DFT results

We ran r²SCAN+D3(BJ) on hexagonal TaWS4 [P-6m2, no. 187] and found that its volume per atom is 18.5 Å³/atom.
We ran r²SCAN+D3(BJ) on hexagonal Ca4Nb2O9 [P63/m, no. 176] and found that its harmonic mean of the directional hole effective masses is 2.388 m0.
When Pb5SnS5Se [P3m1] (+3.6% biaxial strain in the (0001) plane, other dimensions held) is calculated with hybrid DFT (HSE06) (remark: doubtful: a control may not isolate what it is meant to, or may not be quite as described), the calculated direct gap Eg,dir is 1.029 eV.
We ran PET-OMat-S (machine-learned potential) on hexagonal Ni3Ge [P63/mmc, no. 194] (+2.4% uniaxial strain along [1-100], other dimensions held) and found that its elastic strain energy is 5.691 meV atom⁻¹ and its uniaxial stress σ (positive in tension) is 6.491 GPa.
We ran DFT (r2SCAN) on monoclinic Be2Zn4S2TeSe3 [C2, no. 5] and found that its mean bond length at the Be site for 4-fold coordination is 2.247 Å.
We ran LDA+SOC on tetragonal Mn2Fe4Al3In3 [I4/mmm, no. 139] and found that its magnetic moment per atom is 1.09 Bohr magnetons per atom.
We ran r²SCAN-L on cubic CaAg2In [Fm-3m, no. 225] (at 6 GPa) and found that its volume per atom is 20.1 Å³/atom.
When tetragonal CaZr2Ir2 [I4/mmm, no. 139] (+3% biaxial strain in the (001) plane) is calculated with DFT (LDA), the DOS within ~0.2 eV of EF is 0.773 states/eV per atom, the elastic strain energy is 17.96 meV atom⁻¹ and the mean in-plane stress σ∥ (positive = tensile) is 4.524 GPa.
We ran HISS+SOC on D022 tantalum trialuminide [I4/mmm, no. 139] (+1% biaxial strain in the (001) plane) and found that its volume per atom is 15.8 Å³/atom. Experimentally, unstrained TaAl3 (I4/mmm) has a volume of 15.75 Å³/atom (293 K, diffraction).
When RbNaHgF6 [P312] is calculated with DFT-PBEsol, the DOS within ~0.2 eV of EF is 1.222 states/eV per atom.
We ran mBEEF on NaIr3B [P6/mmm] and found that its ΔEf is 0.06 eV per atom.
We ran hybrid DFT (HSE06) on cubic Cs2AgAlCl6 [Fm-3m, no. 225] and found that its calculated bandgap is 3.75 eV.
We ran vdW-DF3-opt1 on tetragonal RuLiZn2 [P4/mmm, no. 123] and found that its volume per atom is 13.0 Å³/atom.
We ran PET-OMat-S+D3(BJ) (machine-learned potential) on tetragonal MgB2Se4 [I4/m, no. 87] and found that its polycrystalline shear modulus in the Voigt-Reuss-Hill approximation is 21.88 GPa, its Young's modulus (Voigt–Reuss–Hill average) is 53.85 GPa, its single-crystal elastic constant C11 is 48.63 GPa, its single-crystal elastic constant C12 is 23.52 GPa, its single-crystal elastic constant C13 is 8.05 GPa and its single-crystal elastic constant C33 is 142.3 GPa.
We ran hybrid DFT (HSE06) on triclinic KB3S5 [P1, no. 1] (+2.4% uniaxial strain along [010]) and found that its lowest q = 0 optical phonon frequency ν_opt (minus sign if imaginary) is 60.38 1/cm.
We ran hybrid DFT (HSE06) on monoclinic PdSnSeS2 [C2/m, no. 12] and found that its calculated bandgap is 1.81 eV.
We ran DFT-PBEsol on tetragonal InGaAl2N4 [P-42m, no. 111] (+0.8% biaxial strain in the (110) plane) (remark: without LO-TO splitting) and found that its highest optical phonon frequency at Γ is 659 1/cm.
We ran DFT-PBEsol on EuGe2-type barium disilicide and found that its lowest q = 0 optical phonon frequency ν_opt (minus sign if imaginary) is 144.3 1/cm.
When orthorhombic K2NaLiSSe [Pmm2, no. 25] is calculated with vdW-DF-C09, the ΔEf is -1.32 eV per atom.
We ran DFT (r2SCAN) on Pb3SnTe4 [R-3m] and found that its a-axis length is 4.590 Å, its unit-cell parameter c is 45.03 Å, its ρ is 7.582 g/cm3 and its mean NN distance is 3.238 Å.
We ran GW (G0W0@r²SCAN) on hexagonal zinc telluride (ZnTe) [P63mc, no. 186] and found that its calculated direct gap Eg,dir is 2.418 eV. When ZnTe (F-43m) is measured, the band gap is 2.26 eV (298 K).
When monoclinic Zn2Y2Cu2As3P [Cm, no. 8] is calculated with hybrid DFT (HSE06), the ΔEf is -0.86 eV per atom.
When rhombohedral CdIn4Sb4S [R3m, no. 160] is calculated with PET-OMAD-S (machine-learned potential), the single-crystal elastic constant C44 is 16.19 GPa, the Poisson's ratio (Voigt–Reuss–Hill average) is 0.302, the polycrystalline longitudinal sound velocity is 3.472 km s⁻¹, the aggregate shear-wave velocity VS is 1.850 km s⁻¹ and the Debye temperature from elastic constants is 192.3 K.
When monoclinic RbK3Zn2Se4 [Cm, no. 8] is calculated with DFT-PBEsol, the polycrystalline longitudinal sound velocity is 3.173 km s⁻¹, the aggregate shear-wave velocity VS is 1.682 km s⁻¹ and the Debye temperature from elastic constants is 181.3 K.
We ran hybrid DFT (HSE06) on trigonal GaIn3As4 [P-3m1, no. 164] (+4.5% shear strain between [1-100] and [0001]) and found that its calculated bandgap is 0.00 eV. In the lab, unstrained In0.75Ga0.25As (alloy, F-43m) shows a band gap of 0.57 eV (12 K, band-to-band photoluminescence peak).
When hexagonal germanium dioxide is calculated with PBEsol+D3, the calculated bandgap is 3.49 eV. In experiments on it, the band gap is 6.6 eV (hexagonal, quartz type).
We ran vdW-DF2 on orthorhombic In4GaAs5 [Imm2, no. 44] (-3% uniaxial strain along [100]) and found that its elastic strain energy is 5.574 meV atom⁻¹ and its uniaxial stress σ (positive in tension) is -1.922 GPa.
We ran DFT-PBEsol on trigonal TiWSe2Te2 [P3m1, no. 156] (remark: doubtful: it includes the strain energy of another functional's geometry) and found that its ΔEf is -0.50 eV per atom.
When monoclinic BaAu2SnO2Se2 [C2, no. 5] is calculated with DFT-PBEsol, the ΔEf is -0.93 eV per atom.
When rhombohedral magnesium iodide (MgI2) [R-3m, no. 166] is calculated with PBEsol+D3(BJ), the lowest q = 0 optical phonon frequency ν_opt (minus sign if imaginary) is 68.67 1/cm.
When CsNaMg2As2 [P4mm] is calculated with M05-2X, the calculated direct gap Eg,dir is 3.415 eV.
We ran HISS on Ti5Cu3 [P4/mmm] and found that its calculated bandgap is 0.00 eV.